Simulation summary

* W-Mo-Ru compound WMoRu (P4/nmm), on the lattice of NbMoRu: DFT (r2SCAN) density of states within about 0.2 eV of the Fermi level 0.673 states/eV per atom, Drude plasma energy (mean over directions) 4.032 eV, Drude plasma energy (in the basal plane) 4.583 eV, Drude plasma energy (along c) 2.600 eV, resistivity times mean free path, ρλ (mean over directions) 12.70 10⁻¹⁶ Ω m², resistivity times mean free path, ρλ (in the basal plane) 9.648 10⁻¹⁶ Ω m²
* OsTeSe (Pmn21): DFT (LDA) (remark: doubtful: it includes the strain energy of another functional's geometry) energy of formation -0.14 eV per atom
* cubic S2Ti, -0.75% biaxial strain in the (110) plane: DFT (PBEsol) volume 18.3 Å³ per atom [observed: unstrained S2Ti (C2/m): volume = 39.12 Å³/atom (diffraction)]
* BiGe2NbO6 (R3): N12-SX calculated smallest direct gap 3.203 eV
* AlBP2 (R3m): hybrid DFT (HSE06) calculated band gap 1.35 eV
* As2STe2 (R-3m): DFT (PBEsol) hole mass (harmonic mean over directions) 0.289 m_e
* Ti-Ag compound TiAg (Pmma): DFT (PBEsol) net moment 0.16 μB per atom
* ordered ZnSe0.8Te0.2 (R3m): B1WC calculated band gap 1.30 eV
* Ta-V-Mo compound TaVMo2 (C2/m): hybrid DFT (HSE06) density of states within about 0.2 eV of the Fermi level 0.633 states/eV per atom, mean Fermi velocity 6.408 10⁵ m/s
* ClFRb (I4/mmm): DFT (PBEsol) elastic constant C33 60.70 GPa, elastic constant C44 4.53 GPa, Poisson's ratio (Hill average) 0.317, longitudinal speed of sound in a polycrystal 3.259 km/s, transverse speed of sound in a polycrystal 1.689 km/s, elastic Debye temperature 194.4 K
* AsCdMn2N (Cmcm): hybrid DFT (HSE06) largest spin moment on one atom 3.604 μB
* ordered In0.5Ga0.5As (Pmm2): PBEsol+D3(BJ) (remark: doubtful) mean Fermi velocity 10.56 10⁵ m/s
* Co-Pd-Au-In compound CoPdAu2In (P3m1): SCAN (remark: not the ground state) density of states within about 0.2 eV of the Fermi level 0.452 states/eV per atom, spin polarisation near the Fermi level -23.29 %, largest spin moment on one atom 2.056 μB
* CuGe2Te3 (Imm2): DFT (LDA) density of states within about 0.2 eV of the Fermi level 0.385 states/eV per atom
* ordered Al0.25In0.75Sb (P-43m): B3PW91 calculated band gap 1.05 eV
* Ca3Pb6BiSb2 (calcium lead bismuth antimonide) (C2/m): hybrid DFT (HSE06) calculated band gap 0.00 eV